First-principles data

PET-OMAD-S+D3(BJ) (machine-learned potential) gives a sheet of WMoSe3Te (uniaxially strained in-plane by +1.5%, normal to a shortest lattice vector, remaining dimensions unchanged) a strain energy of 2.400 meV per atom and a 2D uniaxial stress σ (positive in tension) of 1.632 N/m.
DFT (PBE) gives Co4NiSi10 (space group C2/m) (+1.6% uniaxial strain along [001], other dimensions held) an average nearest-neighbor distance ⟨dNN⟩ of 2.324 Å, a shortest Si–X distance (X in the first shell) of 2.312 Å and a longest Si bond length in the first coordination shell of 2.762 Å.
DFT (PBEsol) predicts that ZrGeO4 (space group Cmmm) (at 4.5 GPa) has a low-frequency dielectric constant of 23.0.
DFT (PBE) predicts that vanadium cobalt germanide (VCo2Ge) (space group Fm-3m, cubic) (lattice fixed to that of VCo2Si) has a density of states within about 0.2 eV of the Fermi energy of 0.947 states/eV per atom, an avg. Fermi velocity vF of 1.819 10⁵ m/s, a degree of spin polarisation around EF of 48.37 % and a largest local spin magnetic moment μ_spin of 1.023 Bohr magnetons.
DFT (PBE) predicts that AgAl intermetallic (space group P-6m2, hexagonal) (ε_biax = +1.6% in the (0001) plane) has a volume per atom of 17.3 Å³/atom. When unstrained AgAl (R-3m) is measured, the volume is 17.18 Å³/atom (diffraction).
r2SCAN meta-GGA gives LiNi3Cu3Sn (space group Amm2) a ΔEf of -0.02 eV/atom.
r²SCAN+rVV10 predicts that ScB7N8 (space group Pmm2, orthorhombic) has a density of states within about 0.4 eV of the Fermi energy of 0.085 states/eV per atom.
DFT (PBE) gives Na2NiO2 (space group I4/mmm) (remark: without LO-TO splitting) an ω_max(Γ) of 795 cm⁻¹.
GW (G0W0 from PBE) predicts that La2SSe2 (space group P-6m2, hexagonal) has a theoretical electronic band gap of 1.99 eV.
PBE+D3(BJ) predicts that 15R-ZnS (space group R3m) (-1% uniaxial strain along [1-100]) has a strain energy of 0.522 meV per atom and a tension-positive uniaxial stress of -0.909 GPa.
DFT (PBE) predicts that YNi (space group Pm-3m) has a density of states within about 0.2 eV of the Fermi energy of 0.665 states/eV per atom, an avg. Fermi velocity vF of 6.324 10⁵ m/s and a ΔE (vs. Pnma phase) of 64.76 meV per atom.
rev-vdW-DF2 gives hafnium tin selenide (HfSnSe4) (space group P-3m1, trigonal) a c33 of 33.96 GPa, a c44 of 8.64 GPa and a ν_VRH of 0.248.
PBE+D3(BJ) predicts that ordered MoS1.5Se0.5 (space group P3m1, trigonal) has a volume per atom of 17.8 Å³/atom.
GFN1-xTB (tight binding) gives ordered Sn0.5Ge0.5 (space group P63mc, hexagonal) a ΔE (vs. P2 phase) of 143.3 meV per atom.
PBE+D3(BJ) gives BiSbTe3 (space group P2/m, monoclinic) (+1% strain applied along the [010] axis) a volume per atom of 33.0 Å³/atom.
HSE06@PBE gives BiSeBr (space group Pnma, orthorhombic) (uniaxially strained by +1.6% along [100], zero transverse strain) a theoretical minimum direct band gap of 2.330 eV. Measurements on BiSeBr (Pnma) find a smallest direct gap of 1.54 eV (film, room-temperature photoluminescence peak).
DFT (PBEsol) gives tungsten ruthenium oxide (WRu3O8) (space group Cmmm, orthorhombic) (remark: doubtful: it includes the strain energy of another functional's geometry) a ΔEf of -1.38 eV/atom.
PBE+U predicts that KNiSi2O6 (space group C2/c, monoclinic) has an a of 10.11 Å, a b of 9.193 Å, a cell parameter along the c axis of 5.342 Å and a cell angle beta (conventional cell) of 105.0 deg.
DFT (PBEsol) gives Sn2Si7C (space group P1, triclinic) (ε_biax = -1.2% in the (001) plane) (remark: doubtful: it relaxed to a cell whose proportions differ from the given one's by over 8%) a volume per atom of 19.5 Å³/atom.
DFT-LDA gives PbZnSeTe (space group R3m, rhombohedral) a volume per atom of 30.5 Å³/atom.
PET-OMAD-S (machine-learned potential) gives hafnium zirconium nitride (Hf5Zr2N7) (space group C2/m, monoclinic) (ε_biax = +1% in the (010) plane) a volume per atom of 11.6 Å³/atom.
DFT (PBEsol) predicts that ScAl2 (space group Fd-3m) (on the lattice of ErAl2) has a compression modulus of 59 GPa.
Stillinger-Weber (force field) predicts that ordered Zn0.25Cd0.75Se (space group P-43m, cubic) has a Hill-averaged shear modulus GH of 31.63 GPa, a Hill Young's modulus EH of 80.19 GPa, a c11 of 91.60 GPa, a c12 of 40.42 GPa, a c44 of 36.45 GPa and a ν_VRH of 0.268.
DFT (PBE) predicts that gallium aluminum nitride (Ga2AlN3) (space group R3, rhombohedral) (ε_biax = -1.2% in the (0001) plane) has a lowest zone-center optical phonon frequency (negative if imaginary) of 151.9 cm⁻¹ and an ε∞ (isotropic average) of 5.373.
SCAN predicts that cubic perovskite CaSnO3 (space group Pm-3m, cubic) has a theoretical electronic band gap of 2.55 eV. Experiment gives CaSnO3 (Pnma) a band gap of 4.6 eV (powder, diffuse reflectance).
DFT-LDA gives Fe2Pt3Pd3 intermetallic (space group P4mm, tetragonal) a net spin moment of 1.05 μ_B/atom.
DFT-LDA predicts that scandium bismuth iron oxide (Sc2BiFeO6) (space group R3, rhombohedral) has a largest local spin magnetic moment μ_spin of 4.069 Bohr magnetons.
Stillinger-Weber (force field) gives ordered HgTe0.75Se0.25 (space group P-43m, cubic) (-0.8% strain applied along the [110] axis) a strain energy of 0.281 meV per atom and a tension-positive uniaxial stress of -0.329 GPa.
PET-OMat-S (machine-learned potential) predicts that LiNbO2 (space group P63/mmc) (-0.5% biaxial strain in the (11-20) plane) has a volume per atom of 9.8 Å³/atom. Measurements on unstrained LiNbO2 (P63/mmc) find a volume of 9.66 Å³/atom (diffraction).
DFT (PBEsol) gives SiWO5 (space group Pmma, orthorhombic) (remark: doubtful) a density of states within about 0.4 eV of the Fermi energy of 0.155 states/eV per atom.
r2SCAN meta-GGA predicts that sodium bismuth zirconium oxide (NaBiZr2O6) (space group P4mm, tetragonal) has a ΔEf of -2.81 eV/atom.
DFT (PBEsol) gives lead cadmium fluoride (PbCdF4) (space group P4/mmm, tetragonal) (remark: doubtful: it includes the strain energy of another functional's geometry) a ΔEf of -2.21 eV/atom.